DFT results

formula; symmetry; case; functional; V/N [Å3/atom]; measured
ordered Sn0.5Ge0.5O2; Cmmm; -; rigid-ion Morse (force field); 10.6; -
GaBP2; P-4m2; -; r2SCAN; 15.7; -
LaLuO3; Pnma; -; PBE; 14.7; -
TaNbCN; P3m1; -1.5% uniaxial strain along [0001]; PBEsol; 13.3; -
RuCuAl2; P4/mmm; -; rev-vdW-DF2; 13.4; -
HgSnCO; R3m; -; PBE; 17.2; -
Mg4VN4; P-43m; ε_biax = -1.2% in the (001) plane; PBEsol; 11.9; -
RuCu2Al6; I4/mmm; ε_biax = +1.5% in the (001) plane; PET-OMAD-S (machine-learned potential); 16.2; -
HfZrPdPtSi2; Pmc21; ε_biax = +0.8% in the (010) plane; PBEsol; 16.1; -
ZrPtSb2Br2; Pm; -; rVV10; 27.2; -
InS; I4/mcm; at 2 GPa; MACE-MPA-0 (machine-learned potential); 25.2; InS (Pnnm) at ambient pressure: volume 23.29 Å³/atom (diffraction)
Zr3Si3N8; R-3m; -; PBEsol; 10.8; -
ordered Ge0.1Si0.9; I-4; ε_biax = -2.4% in the (001) plane; Tersoff (force field); 19.8; -
SrPbHfTiO6; Pmmm; -; PBEsol; 12.9; -
rosiaite-type strontium metaantimonate; -; -; PET-MAD-S 1.6 (machine-learned potential); 14.6; volume 14.35 Å³/atom (294 K, diffraction)
Zr2HfO6; I4/mmm; external pressure of 4.5 GPa; PBEsol; 10.6; -